Calculated properties

When rutile MnF₂ is calculated with revPBE, the εs is 9.9. We ran revTPSS on MnPt intermetallic (P4/mmm) (remark: in its own antiferromagnetic order) and found that its magnetic moment is 0.00 μB per atom. When Ba5(BO3)3F (Pnma) is calculated with r2SCAN+rVV10, the volume per atom is 15.9 Å3/atom. When it is measured, the volume is 16.12 Å³/atom (293 K, diffraction). We ran DFT (r2SCAN) on chalcopyrite ZnSnAs₂ and found that its longitudinal sound velocity is 4.47 km s⁻¹, its transverse sound speed cT is 2.54 km s⁻¹ and its Debye temperature is 284 K. In the lab, ZnSnAs2 (I-42d) shows a transverse speed of sound of 2.49 km/s and a Debye temperature of 271 K (chalcopyrite, calorimetric, 0 K value, low-temperature specific heat). We ran vdW-DF2 on half-Heusler ZrCoSb (F-43m) and found that its isotropic shear modulus is 62.1 GPa, its aggregate Young's modulus is 157 GPa, its Poisson's ratio of a randomly oriented polycrystal is 0.263, its C11 is 211 GPa, its C12 is 60.0 GPa and its C13 is 60.0 GPa. As measured, it has a Young's modulus of 207 GPa (half-Heusler, polycrystal, PEM). When the molybdenum germanide Mo₅Ge₃ (P6₃/mcm) is calculated with AM05, the magnetic moment is 0.00 μB per atom. When epsilon-TeI₄ is calculated with DFT (PBEsol), the calculated E_gap is 1.48 eV. When CdSiP2 (I-42d) is calculated with hybrid DFT (HSE06), the calculated direct gap Eg^dir is 2.03 eV. Experimentally, it has a smallest direct gap of 2.71 eV (300 K, reflectance spectra). We ran DFT (r2SCAN) on C40 TaSi2 (P6422) and found that its length of lattice vector a is 4.781 Å and its unit-cell parameter c is 6.556 Å. As measured, it has a = 4.773, c = 6.552 Å (CrSi2 type). We ran B3LYP on matlockite-type BiOI (remark: it relaxed far from the starting structure; the highest of several in any direction) and found that its νLO(Γ) is 488 cm^-1. When wurtzite BeO (P6₃mc) is calculated with PBE0, the εs is 6.9. In experiments on it, the static permittivity is 6.8 (99.5% BeO ceramic). We ran r2SCAN+U on Mn5Si3O12 (Ia-3d) and found that its E_f is -2.51 eV atom⁻¹. When Mg2Pb (Fm-3m) is calculated with PBE0, the Debye temperature is 271 K. Experiment gives it a Debye temperature of 275 K (from elastic constants, from measured elastic constants). We ran revPBE on tetragonal BiOCl (P4/nmm) (remark: it relaxed far from the starting structure; without LO-TO splitting) and found that its highest phonon wavenumber at q = 0 (without LO–TO splitting) is 484 cm^-1. When the ytterbium telluride YbTe (Fm3̄m) is calculated with optB86b-vdW (remark: the same as its TO mode, since it is a metal in this method), the νLO(Γ) is 121 cm^-1. As measured, YbTe (Fm-3m) has a zone-centre LO phonon of 145 cm⁻¹ (IR). We ran HSE06+D3 on M'-type YTaO₄ and found that its volume per atom is 11.9 Å3/atom. Measurements on it find a volume of 12.25 Å³/atom (diffraction). When CoTiO3 (R-3) (on the r2SCAN+U structure) is calculated with r2SCAN+U with independent particles and HSE06's gap, at long wavelengths, the refractive index is 2.28 and the double refraction is 0.133. We ran optB86b-vdW on BaV6O11 (P63/mmc) and found that its magnetic moment is 0.07 μB per atom. We ran CAM-B3LYP on NbBr5 (P-1) (on the r2SCAN+rVV10 structure) and found that its calculated E_gap is 5.13 eV. Experimentally, NbBr5 (phase not stated) has a band gap of 2.0 eV. We ran optB86b-vdW on gamma-Ni₃₁Si₁₂ and found that its volume per atom is 10.8 Å3/atom. When Ni31Si12 (P321) is measured, the volume is 11.01 Å³/atom (diffraction). When the rubidium lead bromide RbPb₂Br₅ (I4/mcm) is calculated with MS2, the volume per atom is 32.8 Å3/atom. In the lab, RbPb2Br5 (I4/mcm) shows a volume of 32.05 Å³/atom (diffraction). When clathrate-I Ba₄Au₃Ge₂₀ is calculated with r2SCANh, the length of lattice vector a is 10.814 Å. Measurements on it find a = 10.799 Å (diffraction). We ran r2SCAN0 on tolbachite (CuCl₂) (C2/m) and found that its volume per atom is 22.9 Å3/atom. In the lab, CuCl2 (C2/m) shows a volume of 21.92 Å³/atom (diffraction). When Be₂SiO₄ (R3̄) is calculated with LAK, the E_f is -2.98 eV atom⁻¹. Measurements on it find a formation enthalpy of -2117 kJ/mol, or -3.134 eV/atom (298 K). We ran G0W0 from HSE06 on the cesium mercury sulfide Cs₂Hg₆S₇ (P4₂nm) (geometry: r2SCAN-rVV10) and found that its calculated E_gap is 1.95 eV. As measured, it has a band gap of 1.64 eV (direct). When the cesium magnesium tin selenide Cs₂MgSn₃Se₈ (P2₁2₁2₁) is calculated with DFT (r2SCAN), the E_f is -0.90 eV atom⁻¹. We ran HSEsol on sulvanite Cu₃VS₄ and found that its volume per atom is 19.4 Å3/atom. Experiment gives it a volume of 19.59 Å³/atom (diffraction). We ran vdW-DF2 on Cs2CuCl4 (Pnma) and found that its spin moment per Cu atom is 0.50 μ_B. We ran BLYP on Lu (P6₃/mmc) and found that its spin moment per Lu atom is 0.00 μ_B. When NdPO4 (P21/c) is calculated with DFT (r2SCAN) (remark: of the electrons alone, at long wavelengths), the double refraction is 0.0690. We ran DFT (r2SCAN) on Th2Se5 (Pbcn) and found that its cohesive energy per atom is 5.28 eV atom⁻¹. We ran PET-OMat, Reuss's bound at 300 K, on a structure that the potential relaxed and DFT didn't on rocksalt RbI and found that its incompressibility is 8 GPa. In the lab, it shows a bulk modulus of 10.5 GPa (rock-salt).